Simulation summary

At the DFT (PBEsol) level, C1 Fe3 Ni1 (Pm3̄m, cubic) shows a formation energy of 0.1 eV/atom.
At the r2SCAN+SOC level, ordered AuAl₁.₂₅In₀.₇₅ (P4̄2m, tetragonal) (remark: doubtful: it includes the strain energy of another functional's geometry) shows a formation energy of -0.4 eV/atom.
At the DFT (PBEsol) level, MgSn3O4 (P4mm) (remark: doubtful: it includes the strain energy of another functional's geometry) shows a formation energy of -1.5 eV/atom.
At the DFT (PBE) level, Ga3 N6 Sc2 Y1 (Cm, monoclinic) (remark: doubtful: it includes the strain energy of another functional's geometry) shows a formation energy of -1.0 eV/atom.
At the DFT-LDA level, B1 C1 Co1 Cu1 (Amm2, orthorhombic) shows a formation energy of 0.3 eV/atom.
At the DFT (PBE) level, O6 Pb1 Sr1 Ti2 (I4̄2m, tetragonal) (remark: doubtful: it includes the strain energy of another functional's geometry) shows a formation energy of -2.7 eV/atom.
According to PET-OMat-S (machine-learned potential), Ge3 S4 Se2 (P3̄m1, trigonal) (remark: doubtful: it includes the strain energy of another functional's geometry) has a formation energy of -0.1 eV/atom.
According to DFT (PBEsol), Al2 Nb1 O6 Sr1 (I4̄2m, tetragonal) has a formation energy of -2.7 eV/atom.
When HfTiO4 (orthorhombic alpha-PbO2 type, disordered, Pbcn) is measured, the formation enthalpy is -2034 kJ/mol (powder, 298 K, oxide-melt solution calorimetry with tabulated oxide enthalpies). According to SevenNet-0 (machine-learned potential), ordered Hf₀.₅Ti₀.₅O₂ (P4̄2₁m, tetragonal) has a formation energy of -3.3 eV/atom.
At the r2SCAN+rVV10 level, ordered WTiS₃.₅Se₀.₅ (Pm, monoclinic) (remark: doubtful: it includes the strain energy of another functional's geometry) shows a formation energy of -1.1 eV/atom.
At the DFT (PBE) level, K3 S4 Sb1 (R3c, rhombohedral) shows a formation energy of -0.9 eV/atom.
According to revPBE+D3(BJ), Al1 In1 Te3 (Cm, monoclinic) (remark: doubtful: it includes the strain energy of another functional's geometry) has a formation energy of -0.3 eV/atom.
According to SevenNet-l3i5 (machine-learned potential), ordered Mg₀.₇₅Zn₀.₂₅S (P6̄m2, hexagonal) has a formation energy of -1.2 eV/atom.
According to vdW-DF-cx, Ru4SiGe3 (R3) (remark: doubtful: it includes the strain energy of another functional's geometry) has a formation energy of -0.3 eV/atom.
At the PBE+D3(BJ) level, S1 Se5 Sn3 (P3m1, trigonal) shows a formation energy of -0.4 eV/atom.
According to DFT (PBE), GeC (Cm) has a formation energy of 0.7 eV/atom.
At the PET-OMAD-S (machine-learned potential) level, GeSi11 (Pmm2) shows a formation energy of 0.0 eV/atom.
At the SevenNet-l3i5 (machine-learned potential) level, C1 Ca2 O1 Sr1 (P3m1, trigonal) shows a formation energy of -0.8 eV/atom.
At the DFT (PBEsol) level, GeSi3C3Sn (P3m1) shows a formation energy of 0.4 eV/atom.
According to DFT-LDA, Cs2AgCoF6 (Fm-3m) has a formation energy of -2.4 eV/atom.
According to DFT (PBE), Ge1 Hf1 Se8 Zr2 (P4̄2m, tetragonal) has a formation energy of -0.9 eV/atom.
At the DFT (PBE) level, Pd1 Si2 Zr1 (P4/mmm, tetragonal) shows a formation energy of -0.6 eV/atom.
According to r2SCAN meta-GGA, C4 Nb1 W1 Zr2 (C2/m, monoclinic) has a formation energy of -0.7 eV/atom.
According to PBE+U, Gd3Ag4Pb4 (C2/m) has a formation energy of -0.3 eV/atom.